Simulation summary

1. spinel cadmium chromite: PBE0 heat of formation -2.05 eV per atom
2. half-Heusler MnNiSb: MS2 vL 4.98 km/s, S-wave velocity VS 2.68 km/s, characteristic Debye temperature Θ 348 K; vs measured: Debye temperature 312 K (bulk, from wave vector dependent scattering, inelastic neutron scattering)
3. zirconium dodecaboride (ZrB12) (Fm-3m, #225): r²SCAN elastic stiffness c33 450 GPa, elastic stiffness c44 268 GPa, elastic stiffness c66 268 GPa; vs measured: C44 265 GPa (low-temperature measurement)
4. FeB-type zirconium monosilicide: optB88-vdW heat of formation -0.87 eV per atom; vs measured: formation enthalpy -35 kcal/mol (B27 orthorhombic)
5. BiCdO2Cl (P21/m): r²SCAN volume per atom 19.0 Å3/atom; vs measured: volume 18.65 Å³/atom (293 K, diffraction)
6. Ag2I4MoO14 (C2/c, #15): GGA-PBEsol unit-cell parameter a 12.210 Å, b lattice parameter 5.664 Å, c 17.325 Å, lattice parameter β 98.69 degrees
7. cubic cadmium fluoride: r2SCAN+D4 rigidity modulus μ of the isotropic aggregate 35.2 GPa, polycrystalline Young's modulus E 95.8 GPa, orientation-averaged Poisson's ratio 0.361, elastic stiffness c11 194 GPa, elastic stiffness c12 76.1 GPa, elastic stiffness c13 76.1 GPa; vs measured: shear modulus 33.01 GPa (fluorite, 295 K, Hill average of single-crystal constants, ultrasonic pulse), Poisson's ratio 0.358 (fluorite, 295 K, Hill average of single-crystal constants, ultrasonic pulse), C11 184 GPa (cubic), C12 66.2 GPa (fluorite, single crystal, 295 K)
8. C14 Fe2Sc: PET-OMATPES (a learned potential that was trained on r2SCAN), at its own relaxed structure and not DFT's heat of formation -0.16 eV per atom
9. B3Cr5 (I4/mcm, #140): optB86b-vdW unit-cell parameter a 5.414 Å, c 9.908 Å; vs measured: a = 5.48 Å (D8_l (B3Cr5 type))
10. Ag2Gd (I4/mmm, #139): BLYP spin magnetic moment μS on the gadolinium atom 6.94 Bohr magnetons
11. europium hexaboride (EuB6) (Pm-3m, #221): r²SCAN spin magnetic moment μS on the europium atom 6.68 Bohr magnetons
12. potassium red bronze (KMo3O9): optB88-vdW spin magnetic moment μS on the molybdenum atom 0.00 Bohr magnetons
13. half-Heusler BiLaPd: r²SCAN energy of cohesion 4.53 eV per atom
14. tetragonal CsPb2Br5 (I4/mcm): r2SCAN+D3 volume per atom 34.0 Å3/atom
15. tetraindium triselenide (In4Se3) (Pnnm, #58): LAK unit-cell parameter a 12.858 Å, b lattice parameter 16.637 Å, c 4.164 Å; vs measured: a = 15.297, b = 12.308, c = 4.081 Å (orthorhombic layered, X-ray diffraction, on the paper's own axes)
16. cerium tetraboride (CeB4) (P4/mbm, #127): optB86b-vdW spin magnetic moment μS on the cerium atom 0.00 Bohr magnetons
17. CsCl-type CdTm: HSE elastic stiffness c33 85.9 GPa, elastic stiffness c44 53.3 GPa, elastic stiffness c66 53.3 GPa
18. α-cadmium sulfate (Pmn2_1, #31): GGA-PBEsol heat of formation -1.44 eV per atom; vs measured: formation enthalpy -933.4 kJ/mol (single crystal, 298 K)
19. Cs2AgInCl6 double perovskite (Fm-3m): rVV10 heat of formation -1.60 eV per atom
20. CoLi3MnNiO6 (C2, #5): r2SCAN+D4 theoretical bandgap energy 1.69 eV
21. magnesiochromite (magnesium chromite): GGA-PBE unit-cell parameter a 8.390 Å; vs measured: a = 8.333 Å (diffraction)
22. B1 lead telluride: r2SCAN+rVV10, corrected for spin-orbit coupling heat of formation -0.39 eV per atom; vs measured: formation enthalpy -70.91 kJ/mol, or -0.36749 eV/atom (altaite, 298 K)
23. alpha-ThC2 (C2/c): PET-OMat (a learned potential that was trained on PBE), at its own relaxed structure and not DFT's heat of formation -0.25 eV per atom; vs measured: formation enthalpy -117 kJ/mol, or -0.404 eV/atom (α, monoclinic)
24. pyrite-type MnTe2 (Pa-3): r²SCAN heat of formation -0.40 eV per atom; vs measured: formation enthalpy -125.6 kJ/mol